First-principles data

When Ga₂SiSe (I4̄2d) is calculated with DFT-r2SCAN, the strongest IR peak position is 188 cm-1, the intensity of the strongest IR band is 270 km/mol, the total IR intensity is 784 km/mol and the frequency of the highest polar LO mode is 416 cm-1.
When BaMo₂O₁₆P₄ (P2₁/c) is calculated with r2SCAN+U, the E above hull is 0.0 meV atom⁻¹ and the volumetric mass density is 3.85 g/cm^3.
When the barium aluminum oxide BaAl₄O₇ (C2/c) is calculated with DFT-r2SCAN, the Ba root mean square displacement (1D RMSD) at 0 K is 0.038 Å, the Al root mean square displacement (1D RMSD) at 0 K is 0.044 Å and the O root mean square displacement (1D RMSD) at 0 K is 0.057 Å.
We ran DFT-r2SCAN on double perovskite NbLa₂LiO₆ and found that its Li root mean square displacement (1D RMSD) at 0 K is 0.094 Å, its La root mean square displacement (1D RMSD) at 0 K is 0.036 Å, its Nb root mean square displacement (1D RMSD) at 0 K is 0.033 Å and its O root mean square displacement (1D RMSD) at 0 K is 0.059 Å.
We ran DFT-r2SCAN on the iridium silicide Ir₃Si (I4/mcm) and found that its Ir root mean square displacement (1D RMSD) at 298 K is 0.055 Å and its Si root mean square displacement (1D RMSD) at 298 K is 0.076 Å.
We ran r2SCAN+U and HSE06 on CsVS₂O₈ (P3̄) and found that its static k value is 6.4.
We ran r2SCAN + SOC on electrons in Cs₂Al₂O₉As₂ (P1̄) and found that its (PF/τ)_max (300 K) is 2.9 ×10¹⁰ W/(m K² s), its (PF/τ)_max (600 K) is 7.9 ×10¹⁰ W/(m K² s) and its (PF/τ)_max (900 K) is 14 ×10¹⁰ W/(m K² s).
When monoclinic RuP₄ is calculated with DFT-r2SCAN, the Ru root mean square displacement (1D RMSD) at 0 K is 0.030 Å and the P root mean square displacement (1D RMSD) at 0 K is 0.042 Å.
We ran DFT-r2SCAN on the yttrium zinc sulfide Y₂ZnS₄ (Pnma) and found that its frequency of the highest polar LO mode is 377 cm-1.
When the cesium samarium cadmium telluride CsSmCdTe₃ (Cmcm) is calculated with r2SCAN+rVV10 (remark: 4f levels left out), the calculated bandgap is 1.78 eV.
We ran r2SCAN and HSE06 on melilite-type CuBa₂Ge₂O₇ and found that its single-crystal elastic constant C11 is 142 GPa, its single-crystal elastic constant C12 is 71.4 GPa, its single-crystal elastic constant C13 is 55.8 GPa, its single-crystal elastic constant C33 is 108 GPa, its single-crystal elastic constant C44 is 30.5 GPa and its single-crystal elastic constant C66 is 45.9 GPa. In experiments on it, the C66 is 33.56 GPa (single crystal, 1.4 K, ultrasonic pulse-echo).
We ran HSE06 + SOC on holes in Y3InO6 (R-3) and found that its (PF/τ)_max (300 K) is 17 ×10¹⁰ W/(m K² s), its (PF/τ)_max (600 K) is 22 ×10¹⁰ W/(m K² s) and its (PF/τ)_max (900 K) is 24 ×10¹⁰ W/(m K² s).